Within r2SCAN meta-GGA, ferberite (FeWO4) (P2/c) is found to have a volume of 11 Å³/atom. When it is measured, the volume is 11.66 Å³/atom (diffraction).
Within MACE-MPA-0+D3(BJ) (machine-learned potential), CO2 (P4_2/mnm, no. 136) (P42/mnm starting geometry) (remark: doubtful: it relaxed to a cell whose proportions differ from the given one's by over 8%) is found to have a volume of 17 Å³/atom. When CO2 (Pa-3) is measured, the volume is 14.82 Å³/atom (150 K, diffraction).
Within DFT (PBEsol), Nb2SiC (P6_3/mmc, no. 194) is found to have a volume of 14 Å³/atom.
Within DFT (PBEsol), La4ZnCd2HgSi4 (C2, no. 5) (at 6 gigapascals) is found to have a volume of 22 Å³/atom.
Within MACE-MPA-0 (machine-learned potential), YS2 (P4_2/mnm, no. 136) is found to have a volume of 28 Å³/atom.
Within MACE-MPA-0 (machine-learned potential), Mg2Ge2Sb3P (C2, no. 5) is found to have a volume of 29 Å³/atom.
Within PET-MAD-S 1.6 (machine-learned potential), Au2TlInS4 (P222_1, no. 17) is found to have a volume of 25 Å³/atom.
Within PET-OMat-S (machine-learned potential), SiC (P-4m2, no. 115) is found to have a volume of 11 Å³/atom. Experiment gives SiC (R3m) a volume of 10.36 Å³/atom (diffraction).
Within HSE06 hybrid DFT, CaAg2Si2 (I4/mmm) is found to have a volume of 19 Å³/atom.
PdRuSi2 (P4mm) was studied in DFT-LDA, where its volume equals 13 Å³/atom.
InGa3SbAs3 (P3m1, no. 156) was studied in r2SCAN meta-GGA, where its volume equals 26 Å³/atom.
CeAg3Sb2 (P-3m1, no. 164) was studied in rMS-RPBEl, where its volume equals 23 Å³/atom.
V3GeN (Cmcm, no. 63) was studied in r2SCAN meta-GGA, where its volume equals 12 Å³/atom.
Within rev-vdW-DF2, Cd3Se2Te (P-3m1, no. 164) is found to have a volume of 25 Å³/atom.
Within r2SCAN meta-GGA, SnGeSi4C4 (Cm, no. 8) (at 6 gigapascals) is found to have a volume of 13 Å³/atom.
Zr3O (R-3c, no. 167) ((11-20) biaxial strain, ε = +1%) was studied in HSE06 hybrid DFT, where its volume equals 18 Å³/atom. In the lab, unstrained Zr3O (R-3c) shows a volume of 17.83 Å³/atom (diffraction).
Within PET-MAD-S 1.6+D3(BJ) (machine-learned potential), Cl (Fmmm, no. 69) (remark: doubtful: it relaxed to a cell whose proportions differ from the given one's by over 8%) is found to have a volume of 28 Å³/atom. As measured, Cl (Cmce) has a volume of 27.53 Å³/atom (22 K, diffraction).
Ba2YTaO6 (P4/mmm) was studied in r2SCAN meta-GGA, where its volume equals 15 Å³/atom.
PbZrO3 (R-3, no. 148) was studied in DFT (PBEsol) (remark: doubtful: two programs disagree under PBEsol), where its volume equals 16 Å³/atom. Experimentally, PbZrO3 (Pbam) has a volume of 14.25 Å³/atom (300 K, diffraction).
HfSSe (P6_3mc, no. 186) (under uniaxial strain of +1.5% in the [1-100] direction) was studied in rev-vdW-DF2, where its volume equals 24 Å³/atom.
Within HSE06 hybrid DFT, Na2BaSiSe4 (I-42m) is found to have a volume of 28 Å³/atom.
Within r2SCAN meta-GGA, NbSi7C3Ge5 (R3m, no. 160) is found to have a volume of 17 Å³/atom.
Cu2FeGeSe4 (Pmn2_1, no. 31) was studied in r2SCAN meta-GGA (remark: not the ground state), where its volume equals 22 Å³/atom.
Within rev-vdW-DF2, CdGe2O2Cl2 (C2/m, no. 12) is found to have a volume of 19 Å³/atom.
Within AM05, Ge5STe4 (R-3m) is found to have a volume of 24 Å³/atom.
Ti3W3Al2C4 (P3m1, no. 156) (under uniaxial strain of -1.6% in the [0001] direction) was studied in DFT-LDA, where its volume equals 12 Å³/atom.
InTlF6 (R-3, no. 148) was studied in DFT (PBEsol), where its volume equals 16 Å³/atom.
Within HSE06 hybrid DFT, Rb2SrSn2Se4 (C2/m, no. 12) is found to have a volume of 34 Å³/atom.
Within CHGNet 0.3.0+D3(BJ) (machine-learned potential), Ba2CePuO6 (Fm-3m, no. 225) is found to have a volume of 17 Å³/atom.
Within r2SCAN meta-GGA, Ag3CuAl4Te8 (P-4, no. 81) is found to have a volume of 30 Å³/atom.
Rb3Cs3Cd6AsP5 (P31m, no. 157) (under uniaxial strain of -1.5% in the [1-100] direction) was studied in r2SCAN meta-GGA, where its volume equals 32 Å³/atom.
Within PET-MAD-S 1.6 (machine-learned potential), andalusite (Al2SiO5) is found to have a volume of 11 Å³/atom. Measurements on Al2SiO5 (Pnnm) find a volume of 10.70 Å³/atom (298 K, diffraction).